compound; symmetry; system; experimental value; method; volume [Å³ per atom]
Mn4Ir3PtSn4; P-43m; spins parallel; -; r²SCAN; 19.5
Ag₂MgOSe₃Si; Cm; -; -; r²SCAN; 21.5
KLuO₂; P6₃/mmc; pressure: 5 GPa; -; MACE-MPA-0 (machine-learned potential); 14.7
Cu₂GeS₄Sr; P3₂21; uniaxially strained by +4.5% along [112̄0]; unstrained Cu2GeS4Sr (P32): volume = 20.81 Å³/atom (diffraction); HSE06; 21.4